Computed values

compound, space group, system, lab value, theory, remark, result
orthorhombic KO2Cl, Cmcm, -, -, DFT-r2SCAN, -, ε∞ (isotropic average) 2.496; long-wavelength index of refraction (isotropic average) 1.580
monoclinic AlSbO4, P2/c, -, -, r2SCAN+D3(BJ), -, ε∞ (isotropic average) 3.752; long-wavelength index of refraction (isotropic average) 1.937
cubic spinel Zn2GeO4, -, -, "Zn2GeO4 (hexagonal, R-3): refractive index = 1.769 (at 589 nm, in the basal plane)", DFT-r2SCAN, -, ε∞ (isotropic average) 4.123; long-wavelength index of refraction (isotropic average) 2.031; linear birefringence (e-ray index minus o-ray index) 0.000
monoclinic InScTe3, P21/m, -, -, DFT-r2SCAN, doubtful, ε∞ (isotropic average) 8.614; long-wavelength index of refraction (isotropic average) 2.935
tetragonal MgCaSr2O4, I-4m2, -, -, DFT-r2SCAN, -, ε∞ (isotropic average) 3.504; long-wavelength index of refraction (isotropic average) 1.872; linear birefringence (e-ray index minus o-ray index) -0.021
Cs3RbAg2P2, Pm, -, -, DFT-PBEsol, doubtful, ε∞ (isotropic average) 7.076; long-wavelength index of refraction (isotropic average) 2.660
monoclinic AlScCu2Cl8, C2, -, -, HLE16, -, ε∞ (isotropic average) 2.672; long-wavelength index of refraction (isotropic average) 1.635
monoclinic ZrNa2RbKS3Se, Cm, -, -, DFT-r2SCAN, "doubtful: the cells may differ in a second way, such as a distortion that only some of them made, so their differences needn't come from the stated change", ε∞ (isotropic average) 2.877
Rb3NbSe3Te, R3m, -, -, DFT-r2SCAN, -, ε∞ (isotropic average) 4.118; long-wavelength index of refraction (isotropic average) 2.029; linear birefringence (e-ray index minus o-ray index) 0.011
tetragonal Zn4HgTe4S, I-4, -, -, DFT-r2SCAN, -, ε∞ (isotropic average) 8.298; long-wavelength index of refraction (isotropic average) 2.881
cubic Nb2HfO7, Pa-3, at 6 GPa, -, DFT-PBEsol, -, ε∞ (isotropic average) 4.048; long-wavelength index of refraction (isotropic average) 2.012; linear birefringence (e-ray index minus o-ray index) 0.000
monoclinic La3KCs2Te6, C2/m, -, -, r2SCAN+D3(BJ)-ATM, -, ε∞ (isotropic average) 5.447; long-wavelength index of refraction (isotropic average) 2.334
BaPb2O3, C2/c, -, -, DFT-r2SCAN, -, ε∞ (isotropic average) 5.060; long-wavelength index of refraction (isotropic average) 2.249
beta′-MoO3, P21/c, -, "MoO3 (Pnma): electronic permittivity = 5.7, refractive index = 2.3", DFT-PBEsol, -, ε∞ (isotropic average) 6.195; long-wavelength index of refraction (isotropic average) 2.489
monoclinic Cs4H4SeS3, Cm, -, -, DFT-r2SCAN, -, ε∞ (isotropic average) 2.727; long-wavelength index of refraction (isotropic average) 1.651
monoclinic Ag2CuC3N3SeS2, Cm, -, -, BLYP+U+D3(BJ), -, ε∞ (isotropic average) 3.788; long-wavelength index of refraction (isotropic average) 1.946
monoclinic YLaLi2Te4, P2/m, -, -, r2SCAN+D3(BJ), -, ε∞ (isotropic average) 7.250; long-wavelength index of refraction (isotropic average) 2.693
monoclinic KCP, Cc, -, -, DFT-r2SCAN, -, ε∞ (isotropic average) 2.697; long-wavelength index of refraction (isotropic average) 1.642
monoclinic NbTaZr2O8F2, P2, -, -, DFT-PBEsol, -, ε∞ (isotropic average) 4.587; long-wavelength index of refraction (isotropic average) 2.142
Tl2PtBr5Cl, I4mm, -, -, DFT-PBEsol, doubtful, ε∞ (isotropic average) 5.632; long-wavelength index of refraction (isotropic average) 2.373
tetragonal LuYLi2S4, I-4m2, -, -, DFT-r2SCAN, -, ε∞ (isotropic average) 5.514; long-wavelength index of refraction (isotropic average) 2.348; linear birefringence (e-ray index minus o-ray index) -0.049
tetragonal InNaO2, I-42d, -, -, DFT-r2SCAN, -, ε∞ (isotropic average) 3.444; long-wavelength index of refraction (isotropic average) 1.856
zinc blende BeSe, F-43m, -, electronic permittivity = 6.1, DFT-PBEsol, -, ε∞ (isotropic average) 6.120; long-wavelength index of refraction (isotropic average) 2.474; linear birefringence (e-ray index minus o-ray index) 0.000
Li2PbGeSeS3, Cm, -, -, DFT-PBEsol, -, ε∞ (isotropic average) 8.360; long-wavelength index of refraction (isotropic average) 2.891
monoclinic PbN3Cl, P21/m, "uniaxial [001] strain of +2.4%, laterally clamped", -, SG4, -, ε∞ (isotropic average) 5.201; long-wavelength index of refraction (isotropic average) 2.281
orthorhombic Ga4CaBaO8, Imm2, at 20 GPa, -, r2SCAN+D3(BJ)-ATM, -, ε∞ (isotropic average) 3.439; long-wavelength index of refraction (isotropic average) 1.855
trigonal W2InKO8, P-3m1, -, -, DFT-PBEsol, -, ε∞ (isotropic average) 2.962; long-wavelength index of refraction (isotropic average) 1.721; linear birefringence (e-ray index minus o-ray index) -0.044
trigonal Al5GaPAs5, P3m1, -, -, DFT-PBEsol, doubtful, ε∞ (isotropic average) 9.836; long-wavelength index of refraction (isotropic average) 3.136
tetragonal Hg2LiBSe4, I-4, ε_biax = +3% in the (001) plane, -, DFT-r2SCAN, doubtful, ε∞ (isotropic average) 8.956; long-wavelength index of refraction (isotropic average) 2.993
cubic InSrBaAsO6, F-43m, -, -, DFT-r2SCAN, doubtful, ε∞ (isotropic average) 4.406; long-wavelength index of refraction (isotropic average) 2.099
monoclinic CdPbCaO2Cl2, Cm, -, -, DFT-r2SCAN, -, ε∞ (isotropic average) 3.901; long-wavelength index of refraction (isotropic average) 1.975
cubic BiRhZr, F-43m, ε_biax = +2% in the (001) plane, -, DFT-r2SCAN, doubtful, ε∞ (isotropic average) 17.83; long-wavelength index of refraction (isotropic average) 4.223